{"formula": "BaSrHfS4", "sg": "P21/m", "xc": "HSE12s", "calculated band gap [eV]": 3.42}
{"formula": "TaAl", "sg": "I41/amd", "xc": "HSE03", "calculated band gap [eV]": 0.00, "observed": "TaAl (phase not stated): band gap 0 eV (metallic, no gap)"}
{"formula": "SrMg2Rh", "sg": "R3m", "xc": "HSE06", "calculated band gap [eV]": 0.00}
{"formula": "UN2", "sg": "Fm-3m", "case": "(111) surface, 12.1 Å film", "xc": "HSE06", "calculated band gap [eV]": 1.62}
{"formula": "(1 1 0) Nb3SiN surface", "sg": "Cmcm", "case": "film thickness 12.5 Å", "xc": "HISS", "calculated band gap [eV]": 0.00}
{"formula": "TaW2S3Se3", "sg": "Cm", "xc": "rVV10", "calculated band gap [eV]": 0.00}
{"formula": "(11-20) RaPbTeO6 surface", "sg": "P312", "case": "film thickness 5.5 Å", "xc": "HSE06", "calculated band gap [eV]": 3.35}
{"formula": "MgScAu2", "case": "(110)-oriented slab, thickness of about 9 Å, with substitution of the outermost Au by Ag", "xc": "LDA", "calculated band gap [eV]": 0.00}
{"formula": "Ta4Rh5", "sg": "I4/mmm", "xc": "BEEF-vdW", "calculated band gap [eV]": 0.00}
{"formula": "beta-PtO2", "sg": "Pnnm", "xc": "HSE12", "calculated band gap [eV]": 2.50, "observed": "PtO2 (P-3m1): band gap 1.8 eV (nanostructure, quoted from Jin et al.)"}
{"formula": "Cu2SiTe3", "sg": "Imm2", "xc": "r2SCAN", "calculated band gap [eV]": 0.00}
{"formula": "Bi2Se2Te", "sg": "R3m", "case": "2D slab, 2L", "xc": "HISS", "calculated band gap [eV]": 0.99, "observed": "bulk Bi2Se2Te (alloy, R-3m): band gap 0.25 eV (ARPES at 10-80 K)"}
{"formula": "(1 0 0) TlCuBiCl6 surface", "sg": "C2", "case": "film thickness 13.8 Å", "xc": "HSE06", "calculated band gap [eV]": 2.27}
{"formula": "Sc8Si4Te3Se", "sg": "R-3m", "xc": "r2SCAN", "calculated band gap [eV]": 0.00}
{"formula": "(1 1 0) FeCo2 surface", "sg": "C2/m", "case": "film thickness 13.6 Å", "xc": "HSEsol", "calculated band gap [eV]": 0.00}
{"formula": "Ru3CuAl8", "sg": "Immm", "xc": "HISS", "calculated band gap [eV]": 0.00}
{"formula": "antiperovskite Sr3SnO", "xc": "HSE06", "calculated band gap [eV]": 0.22}
{"formula": "(10-10) Sr6Pt2Au surface", "sg": "P-31m", "case": "film thickness 12.9 Å", "xc": "PBEsol", "calculated band gap [eV]": 0.00}
{"formula": "(10-10) Ta2CoAl3 surface", "sg": "P63/mmc", "case": "film thickness 8.8 Å", "xc": "HSE06", "calculated band gap [eV]": 0.00}
{"formula": "(11-20) YCuP surface", "sg": "P-6m2", "case": "film thickness 5.8 Å", "xc": "HSE06", "calculated band gap [eV]": 0.00}
{"formula": "Sr4SnPbS6", "sg": "C2", "xc": "B3PW91", "calculated band gap [eV]": 3.24}
{"formula": "(1 1 0) Pb3SnSe4 surface", "sg": "P4/mmm", "case": "film thickness 6.1 Å", "xc": "HSE06", "calculated band gap [eV]": 1.70}
{"formula": "(1 0 0) LaPdAuSn2 surface", "sg": "P4/nmm", "case": "film thickness 6.9 Å", "xc": "HSE12", "calculated band gap [eV]": 0.00}
{"formula": "(1 1 0) SrZrPt2 surface", "sg": "P4/mmm", "case": "film thickness 4.8 Å", "xc": "r²SCAN+SOC", "calculated band gap [eV]": 0.00}